Calculated properties

MACE-MPA-0 (machine-learned potential) predicts that InAlAsSb (space group Pmm2, orthorhombic) (uniaxially strained by +1.2% along [010]) (remark: without LO-TO splitting) has a highest phonon wavenumber at q = 0 (without LO–TO splitting) of 310 cm-1.
r²SCAN+rVV10 predicts that CaF2-type NiSi$_{2}$ ((110) biaxial strain, ε = -2.25%) has a calculated E$_{g}$ of 0.00 eV.
HSE predicts that SrNiBr6 (space group R-3m) (remark: doubtful: it relaxed to a cell whose proportions differ from the given one's by over 8%) has a calculated minimum direct band gap of 1.030 eV, a G$_{VRH}$ of 2.86 GPa, a Young's modulus (Voigt–Reuss–Hill average) of 7.31 GPa, a C11 of 3.34 GPa, a C12 of 1.67 GPa and a C13 of 4.33 GPa.
r²SCAN gives TaIrCoNi (space group I-4m2, tetragonal) (lattice parameters set to TaIrPtNi values) a D(E) averaged from about 0.2 eV below to about 0.2 eV above E$_{F}$ of 0.827 states/eV per atom, a mean Fermi speed of 2.657 10⁵ m/s, a spin polarisation in the vicinity of the Fermi level of -47.76 % and a maximum site-projected spin moment of 1.705 Bohr magnetons.
r²SCAN gives SrAlSi (space group P4/nmm, tetragonal) a cell volume per atom of 24.1 Å3/atom.
DD-r²SCANH gives Li$_{2}$PbGeS$_{4}$ (space group I-42m, tetragonal) ([001] axis strained by +2.4%, remaining dimensions unchanged) a calculated E$_{g}$ of 3.42 eV. Experiment gives unstrained Li2PbGeS4 (I-42m) a band gap of 2.41 eV.
r²SCAN predicts that BeZnPbSiAs4 (space group I-4) has a ΔH$_{f}$ of -0.17 eV/atom.
HISS+SOC predicts that BaAu$_{2}$Si$_{2}$ (space group I4/mmm, tetragonal) has a D(E) averaged from about 0.2 eV below to about 0.2 eV above E$_{F}$ of 0.302 states/eV per atom, a G$_{VRH}$ of 46.38 GPa, a Young's modulus (Voigt–Reuss–Hill average) of 119.2 GPa, a C11 of 133.5 GPa, a C12 of 63.79 GPa and a C13 of 70.95 GPa.